DFT results

[HSEsol] Ba5B3O9F in Pnma, #62: cell parameter a = 7.577 Å, unit cell dimension b = 14.675 Å, c lattice constant = 10.197 Å [lab value: a = 7.608, b = 14.83, c = 10.287 Å (293 K, diffraction, on the paper's own axes)]
[rev-vdW-DF2] B3 beryllium telluride: cell parameter a = 5.651 Å [lab value: a = 5.627 Å (B3)]
[r²SCAN] caesium silver bismuth chloride double perovskite: cell parameter a = 10.818 Å [lab value: a = 10.793 Å (cubic double perovskite, single crystal, 298 K, single-crystal X-ray diffraction)]
[revPBE+D3] ZnMoO4 in P-1 (remark: D3 may have made this false): cell parameter a = 6.973 Å, unit cell dimension b = 8.392 Å, c lattice constant = 9.619 Å, lattice angle α = 96.84 deg, unit cell parameter beta = 106.43 deg, lattice angle γ = 101.27 deg
[revTPSS] cubic perovskite strontium metagermanate: cell parameter a = 3.821 Å
[rev-vdW-DF2] Ag7AsS6 in P213: cell parameter a = 10.479 Å [lab value: a = 10.475 Å (diffraction)]
[r²SCAN+U] wolframite-type ferrous tungstate: cell parameter a = 4.763 Å, unit cell dimension b = 5.686 Å, c lattice constant = 4.995 Å, unit cell parameter beta = 90.16 deg [lab value: a = 4.725, b = 5.696, c = 4.95 Å (neutron powder diffraction, on the paper's own axes)]
[r²SCAN+D3] strontianite (strontium carbonate) in Pnma, #62: cell parameter a = 5.944 Å, unit cell dimension b = 5.102 Å, c lattice constant = 8.404 Å [lab value: a = 6.027, b = 5.107, c = 8.414 Å (diffraction, on the paper's own axes)]
[r²SCAN] PbB4O7 (lead tetraborate) in Pmn2_1, #31: cell parameter a = 10.854 Å, unit cell dimension b = 4.461 Å, c lattice constant = 4.250 Å [lab value: a = 10.86, b = 4.463, c = 4.251 Å (293 K, diffraction, on the paper's own axes)]
[HSEsol] L12 Fe3Pt in Pm-3m: cell parameter a = 3.740 Å [lab value: a = 3.727 Å]
[revPBE] type-II clathrate Na3Si17: cell parameter a = 14.854 Å [lab value: a = 14.717 Å (single crystal, X-ray diffraction from)]
[vdW-DF3-opt2] orthorhombic bismuth trisulfide: cell parameter a = 11.253 Å, unit cell dimension b = 4.000 Å, c lattice constant = 11.042 Å [lab value: a = 11.345, b = 3.994, c = 11.193 Å (diffraction, on the paper's own axes)]